PBE+D3(BJ) run on SnZrSe2Te2 (space group P2/m) (remark: doubtful) finished: unit cell dimension a = 6.754 angstrom, lattice parameter β (conventional cell) = 109.3 deg
RPBE run on Ni4PdCo2Fe (space group P-4m2) finished: magnetization M = 1.14 Bohr magnetons per atom
DFT (PBE) run on Ag2H2OS (space group Pm) finished: average first-shell bond length around the Ag site = 2.367 angstrom
PBE+rVV10L run on Pt5W2Ta3 (space group P4/mmm), -0.75% biaxial strain in the (001) plane finished: atomic volume = 15.8 Å3/atom
PET-OMat-S (machine-learned potential) run on FeRuTe2Se2 (space group P2/m), +0.5% biaxial strain in the (100) plane (remark: without LO-TO splitting) finished: highest optical phonon frequency at Γ = 279 cm^-1
DFT (PBEsol) run on HfSiO4 (space group C2) finished: average electron effective mass = 0.98 m₀
LAK run on W3NbS7Se (space group P3m1) finished: D(E) averaged from about 0.4 eV below to about 0.4 eV above E_F = 0.202 states/eV per atom
DFT (PBE) run on NiO (space group R-3m) finished: calculated energy band gap = 0.91 eV [measured: band gap 4.0 eV (powder, O K-edge x-ray emission and absorption)]
DFT (PBE) run on Al2InSb3 (space group P3m1) finished: atomic volume = 32.2 Å3/atom
DFT (PBEsol) run on ZrPbO3 (space group Amm2), at 3 GPa finished: lowest optical phonon frequency at Γ (imaginary shown as negative) = -69.93 cm^-1
revTPSS run on TiSiGe (space group C2/m), +2.4% biaxial strain in the (001) plane, other dimensions held (remark: doubtful: the result may have an error that comes from the set-up or the analysis) finished: strain-induced change in total energy = 2.307 meV/atom, mean in-plane stress (negative in compression) = 6.793 GPa
PET-OMat-S (machine-learned potential) run on Al2GaP3 (space group Imm2), on the lattice of GaAl2As3 finished: lowest optical phonon frequency at Γ (imaginary shown as negative) = 120.2 cm^-1